formula & symmetry & system & measured & theory & remark & calculated band gap [eV] \\
\hline
(0001) La$_2$Pd$_6$P surface & R-3m, #166 & 22.6 Å thick film & - & hybrid DFT (HSE06) & - & 0.00 \\
(100) LaSc$_2$Al$_2$ surface & P4/mbm, #127 & 8.5 Å thick film & - & hybrid DFT (HSE06) & - & 0.00 \\
(001) Pt$_4$Ag surface & C2/m, #12 & 12.0 Å thick film & - & vdW-DF-cx & - & 0.00 \\
Ca5As4P4 & C2/m & (010) surface, 12.1 Å film & - & hybrid DFT (HSE06) & - & 1.95 \\
CaSrZnBi2 & Cmc21 & - & - & evGW0@r²SCAN & - & 0.27 \\
(001) Ta$_2$WMo$_6$ surface & C2/m, #12 & 9.8 Å thick film & - & hybrid DFT (HSE06) & - & 0.00 \\
Fe$_{12}$Pd$_3$Pt & Im-3m, #229 & - & - & DFT (r2SCAN) & - & 0.00 \\
(100) CaIrSn$_3$ surface & I4mm, #107 & 4.7 Å thick film & - & hybrid DFT (HSE06) & - & 0.00 \\
YLuO$_3$ & R3c, #161 & - & - & DFT (r2SCAN) & - & 4.84 \\
(110) TiPtAu surface & I4mm, #107 & 11.8 Å thick film & - & HISS+SOC & - & 0.00 \\
Hf$_4$VS$_8$Se$_2$ & Cm, #8 & - & - & rVV10 & - & 0.00 \\
Zn$_3$Si$_2$GeC$_3$S$_3$ & P31m, #157 & - & - & hybrid DFT (HSE06) & - & 2.40 \\
CaTlBr$_3$ & P2$_1$/m, #11 & isolated sheet, 2-layer-thick film & - & HISS+SOC & - & 4.74 \\
(110) YRhGe surface & Pnma, #62 & 9.1 Å thick film & - & HISS & - & 0.00 \\
YScCu$_2$ & P4/mmm, #123 & - & - & r²SCAN+SOC & - & 0.00 \\
(010) Ba$_6$PdAg$_5$ surface & Cmmm, #65 & 16.7 Å thick film & - & hybrid DFT (HSE06) & - & 0.00 \\
Pb$_5$MgTe$_3$Se$_3$ & P4/mmm, #123 & - & - & DFT (PBEsol) & - & 0.00 \\
(100) ScZn$_2$Ga$_2$ surface & I4/mmm, #139 & 7.8 Å thick film & - & DFT (r2SCAN) & - & 0.00 \\
ZrSnO$_4$ & I-4m2, #119 & - & - & HSE12 & - & 5.52 \\
(100) Ti$_4$N$_3$ surface & I4/mmm, #139 & 8.4 Å thick film & - & r²SCAN+D3(BJ) & - & 0.00 \\
MgY$_2$Se$_3$ & - & film, in (001) orientation,, ~9 Å thick, indexed on the ordered crystal's axes, outermost Y replaced by Sc & - & PBEsol+U & - & 0.00 \\
CoPt & P-1, #2 & - & CoPt (phase not stated): band gap 0 eV (metallic, no gap) & hybrid DFT (HSE06) & - & 0.00 \\
cubic double perovskite Sr$_2$CrReO$_6$ & - & - & Sr2CrReO6 (Fm-3m): band gap 0.21 eV (film, optical absorption and electrical transport) & LDA+U & doubtful & 0.00 \\
Sc2SnO2 & I4/mmm & - & - & SG4 & - & 0.00 \\